First-principles data

With rVV10, we obtain for LiIn in Fd-3m (remark: from a calculation that gave no moduli) an elastic constant C11 of 29.6 GPa, an elastic constant C12 of 32.0 GPa, an elastic constant C13 of 32.0 GPa, an elastic constant C33 of 29.6 GPa, an elastic constant C44 of 19.4 GPa and an elastic constant C66 of 19.4 GPa. As measured, it has a C11 of 56 GPa, a C12 of 41.69 GPa (single crystal, 293 K, ultrasonic) and a C44 of 26.36 GPa (single crystal, 293 K, ultrasonic).
Calculations on 1T-TiSe2 with B3LYP (remark: it relaxed far from the starting structure; from a calculation that gave no moduli) yield an elastic constant C11 of 79.4 GPa, an elastic constant C12 of 15.8 GPa, an elastic constant C13 of 0.0 GPa, an elastic constant C33 of 0.2 GPa, an elastic constant C44 of 0.0 GPa and an elastic constant C66 of 31.8 GPa. Experiment gives TiSe2 (P-3m1) a C11 of 120 GPa (trigonal, single crystal, inelastic neutron scattering), a C12 of 42 GPa (trigonal, single crystal, inelastic neutron scattering), a C33 of 39 GPa (trigonal, single crystal, inelastic neutron scattering), a C44 of 14.3 GPa (trigonal, single crystal, inelastic neutron scattering) and a C66 of 39 GPa (trigonal, single crystal, inelastic neutron scattering).
Calculations on tetragonal CsPb2Br5 in I4/mcm with RPBE (remark: from a calculation that gave no moduli) yield an elastic constant C11 of 8.4 GPa, an elastic constant C12 of 8.3 GPa, an elastic constant C13 of 2.2 GPa, an elastic constant C33 of 10.0 GPa, an elastic constant C44 of 2.9 GPa and an elastic constant C66 of 7.7 GPa.
Calculations on rhombohedral As with revPBE (remark: it relaxed far from the starting structure; from a calculation that gave no moduli) yield an elastic constant C11 of 61.9 GPa, an elastic constant C12 of 10.8 GPa, an elastic constant C13 of 0.0 GPa, an elastic constant C33 of -0.1 GPa, an elastic constant C44 of 0.2 GPa and an elastic constant C66 of 25.5 GPa. In the lab, it shows a C11 of 130 GPa (trigonal, single crystal, 298 K), a C12 of 19.7 GPa (α-As), a C13 of 64.3 GPa (single crystal, ultrasonic pulse echo), a C33 of 58.7 GPa (trigonal, single crystal, 298 K), a C44 of 22.57 GPa (295 K, quoted from Pace et al.) and a C66 of 50 GPa (single crystal, ultrasonic pulse echo).
Calculations on hexagonal Mn3Sn in P63/mmc with r²SCAN+D4 (remark: in the listed cell's axes, as a mean over any domains of the calculated Cmcm structure) yield an elastic constant C11 of 128 GPa, an elastic constant C12 of 41.5 GPa, an elastic constant C13 of 42.0 GPa, an elastic constant C33 of 151 GPa, an elastic constant C44 of 38.7 GPa and an elastic constant C66 of 43.4 GPa. Experiment gives it a C13 of 18.1 GPa (hexagonal kagome, antiferromagnetic, single crystal, 300 K, resonant ultrasound spectroscopy), a C33 of 165.3 GPa (hexagonal kagome, antiferromagnetic, single crystal, 300 K, resonant ultrasound spectroscopy), a C44 of 52 GPa (hexagonal kagome, antiferromagnetic, single crystal, 300 K, resonant ultrasound spectroscopy) and a C66 of 50.8 GPa (hexagonal kagome, antiferromagnetic, single crystal, 300 K, resonant ultrasound spectroscopy).
Calculations on rhombohedral Bi2Se3 in R-3m with B3LYP (remark: it relaxed far from the starting structure; from a calculation that gave no moduli) yield an elastic constant C11 of 48.8 GPa, an elastic constant C12 of 12.1 GPa, an elastic constant C13 of 0.3 GPa, an elastic constant C33 of 0.3 GPa, an elastic constant C44 of 0.1 GPa and an elastic constant C66 of 18.4 GPa.
With r²SCAN0, we obtain for inverse spinel MgFe2O4 in Imma (remark: in the model cell's axes, which needn't be the real crystal's) an elastic constant C11 of 339 GPa, an elastic constant C12 of 111 GPa, an elastic constant C13 of 149 GPa, an elastic constant C33 of 291 GPa, an elastic constant C44 of 110 GPa and an elastic constant C66 of 67.9 GPa.
Calculations on orthorhombic CrOCl in Pmmn with BLYP (remark: it relaxed far from the starting structure; from a calculation that gave no moduli) yield an elastic constant C11 of 86.4 GPa, an elastic constant C12 of 16.3 GPa, an elastic constant C13 of 0.0 GPa, an elastic constant C33 of 0.0 GPa, an elastic constant C44 of 0.0 GPa and an elastic constant C66 of 29.0 GPa.